cubic CaSiO3 perovskite [Pm-3m] by GGA-PBEsol → volume 9.2 Å³ per atom [lab value: CaSiO3 (P-1): volume = 13.36 Å³/atom (diffraction)]
BaTiO3 [P63/mmc] by rigid-ion Morse (force field) → volume 15.5 Å³ per atom [lab value: BaTiO3 (R3m): volume = 12.84 Å³/atom (diffraction)]
Zr3Fe4Sb2 [P-62m] by PET-OMAD-S (machine-learned potential) → volume 16.4 Å³ per atom
ZrIr4Hg [F-43m] by PET-OMat-S (machine-learned potential) → volume 17.1 Å³ per atom
Sc3CoC4 [Immm], uniaxial strain ε = -1% along [100] by PET-OMat-S (machine-learned potential) → volume 11.1 Å³ per atom [lab value: unstrained Sc3CoC4 (Immm): volume = 11.11 Å³/atom (293 K, diffraction)]
HfCoIr2Si4 [Pm] by PET-MAD-S 1.6 (machine-learned potential) → volume 14.3 Å³ per atom
MoGeSi [P4mm] by LDA → volume 13.9 Å³ per atom
alpha-Ga2O3 [R-3c] by r²SCAN → volume 9.6 Å³ per atom [lab value: Ga2O3 (C2/m): volume = 10.44 Å³/atom (273 K, diffraction)]
SmZnSi [P4/nmm] by GGA-PBE → volume 21.0 Å³ per atom
Y2Al3B3N8 [Pm] by GGA-PBEsol → volume 10.1 Å³ per atom
GaAlP2 [P3m1] by GGA-PBEsol → volume 20.2 Å³ per atom
Sc3GaN4 [Pmmm] by GGA-PBEsol → volume 10.8 Å³ per atom
Co2CCl2 [P-3m1] by rVV10 → volume 13.9 Å³ per atom
CuAl5 [P4/mmm] by EAM (force field) → volume 15.9 Å³ per atom
cubic SrTiO3 [Pm-3m], biaxial ε_∥ = -4.5%, (001) plane by rigid-ion Morse (force field) → volume 11.6 Å³ per atom [lab value: unstrained SrTiO3 (Pm-3m): volume = 11.91 Å³/atom (diffraction)]
C2Si3O10 [C2] by MACE-MPA-0 (machine-learned potential) → volume 15.6 Å³ per atom
Mg2Cd3Hg3Te8 [P222] by r²SCAN → volume 35.0 Å³ per atom
K2SeBr6 [Fm-3m] by r²SCAN → volume 32.1 Å³ per atom [lab value: volume = 30.91 Å³/atom (diffraction)]
GaAl3O6 [R-3], R-3-type order, 12% pairs of dissimilar atoms by SevenNet-0+D3(BJ) (machine-learned potential) → volume 8.9 Å³ per atom
TiCo6Ge6 [P6/mmm], biaxial ε_∥ = -1.5%, (0001) plane by MACE-MPA-0 (machine-learned potential) → volume 12.9 Å³ per atom
Ta2WCo9 [R3m], uniaxial strain ε = +1.5% along [0001] by EAM (force field) → volume 12.3 Å³ per atom
WN [P6_3mc], biaxial ε_∥ = -1.2%, (0001) plane by PET-MAD-S 1.6 (machine-learned potential) → volume 11.7 Å³ per atom [lab value: unstrained WN (P-6m2): volume = 10.23 Å³/atom (diffraction)]
InGaPSb [Pmm2], -0.8% biaxial strain in the (001) plane by GGA-PBE → volume 27.9 Å³ per atom
SnSSe [P2/m], uniaxial strain ε = +1% along [001] by r²SCAN+D3(BJ)-ATM → volume 25.1 Å³ per atom
Ti2CuAl [Pmmm] by GGA-PBE → volume 15.3 Å³ per atom
Mo2N [I4_1/amd] by GGA-PBEsol → volume 11.8 Å³ per atom [lab value: volume = 11.76 Å³/atom (diffraction)]
Mn4SeTe3 [P4mm] by rev-vdW-DF2 → volume 24.9 Å³ per atom
Bi3SbSTe5 [P1] by r²SCAN+D3(BJ) → volume 33.1 Å³ per atom
L12 PdFe3 [Pm-3m] by r²SCAN+rVV10 → volume 12.9 Å³ per atom [lab value: volume = 13.91 Å³/atom (diffraction)]
violarite (FeNi2S4) by CHGNet 0.3.0 (machine-learned potential) → volume 14.7 Å³ per atom [lab value: volume = 15.14 Å³/atom (diffraction)]
2H-SnS2, biaxial ε_∥ = -0.8%, (0001) plane by PBEsol+D3 → volume 21.6 Å³ per atom
InTe [P6_3/mmc] by PBE+D3(BJ) → volume 35.4 Å³ per atom [lab value: InTe (Fm-3m): volume = 29.22 Å³/atom (diffraction)]